{"formula": "CuNiSeTe", "sg": "R3m", "case": "(11-20) surface, 7.3 Å film", "xc": "BLYP", "theoretical energy gap [eV]": 0.00}
{"formula": "(11-20)-oriented InAuNiSn surface", "sg": "P3m1", "case": "d_slab = 4.2 Å", "xc": "GGA-PBE", "theoretical energy gap [eV]": 0.00}
{"formula": "(111)-oriented L12 CeAl3 surface", "case": "d_slab = 19.9 Å", "xc": "r²SCAN", "theoretical energy gap [eV]": 0.00, "experiment": "bulk CeAl3 (P63/mmc): band gap 0 eV (a metal, no gap)"}
{"formula": "2H-MoTe2", "sg": "P63/mmc", "case": "sheet, 2 layers", "xc": "HSE06@PBE", "theoretical energy gap [eV]": 1.39, "experiment": "MoTe2 (P63/mmc): optical gap 1.1 eV (nanostructure, 1 layer, absorption spectrum)"}
{"formula": "(11-20)-oriented LuCuNI surface", "sg": "P3m1", "case": "d_slab = 3.7 Å", "xc": "PBE+D3(BJ)", "theoretical energy gap [eV]": 1.94}
{"formula": "BaSeS", "sg": "Cc", "xc": "PBE+D3(BJ)", "theoretical energy gap [eV]": 0.89}
{"formula": "(110)-oriented zinc-blende GaAs surface", "sg": "F-43m", "case": "d_slab = 4.1 Å", "xc": "HSE06@PBE", "theoretical energy gap [eV]": 2.12, "experiment": "bulk GaAs (zincblende, F-43m): band gap 1.42 eV (300 K, spectroscopic ellipsometry)"}
{"formula": "Cu2WP2Cl2", "sg": "Fmm2", "case": "sheet, 4 layers", "xc": "PBE+D3(BJ)", "theoretical energy gap [eV]": 0.00}
{"formula": "ScInN2", "sg": "I4_1/amd", "xc": "DFT-LDA", "theoretical energy gap [eV]": 1.61}
{"formula": "La3Si2", "sg": "P4/mbm", "xc": "GGA-PBE", "theoretical energy gap [eV]": 0.00}
{"formula": "(110)-oriented zinc-blende ZnS surface", "case": "d_slab = 3.8 Å", "xc": "HSE06@PBE", "theoretical energy gap [eV]": 3.94, "experiment": "bulk ZnS (zincblende, F-43m): band gap 3.54 eV (300 K, direct)"}
{"formula": "InGa2AlP3N", "sg": "Pm", "xc": "r²SCAN", "theoretical energy gap [eV]": 0.36}